{"compound": "antifluorite sodium monosulfide", "space_group": "Fm-3m", "system": "ε_biax = +2% in the (001) plane, all other strains zero", "method": "GW (G₀W₀@PBEsol)", "computed smallest direct gap [eV]": 4.044}
{"compound": "dilithium cyanamide", "space_group": "I4/mmm", "system": "external pressure of 6 GPa", "method": "PBEsol", "computed smallest direct gap [eV]": 3.757}
{"compound": "TiNiSi (titanium nickel silicide)", "space_group": "F-43m", "system": "external pressure of 10 GPa", "method": "r²SCAN", "computed smallest direct gap [eV]": 1.534}
{"compound": "zinc telluride", "method": "HSE06@PBE", "computed smallest direct gap [eV]": 2.254, "observed": "band gap 2.39 eV (2 K)"}
{"compound": "rock-salt calcium monosulfide", "space_group": "Fm-3m", "system": "under biaxial strain of +1.6% in the (111) plane", "method": "GW (G₀W₀@PBE)", "computed smallest direct gap [eV]": 4.975, "observed": "unstrained CaS (Fm-3m): smallest direct gap 5.34 eV"}
{"compound": "alpha-dilithium oxide", "system": "under biaxial strain of -1.2% in the (111) plane", "method": "PBE+D3", "computed smallest direct gap [eV]": 5.784}
{"compound": "3C-carborundum", "system": "external pressure of 3 GPa", "method": "HSE06@PBE", "computed smallest direct gap [eV]": 5.789, "observed": "SiC (cubic, F-43m) at ambient pressure: smallest direct gap 6.0 eV (300 K)"}
{"compound": "lithium iodide", "space_group": "Cmcm", "system": "in the InI lattice", "method": "HSE06@PBE", "computed smallest direct gap [eV]": 3.759, "observed": "unstrained LiI (Fm-3m): band gap 5.9 eV"}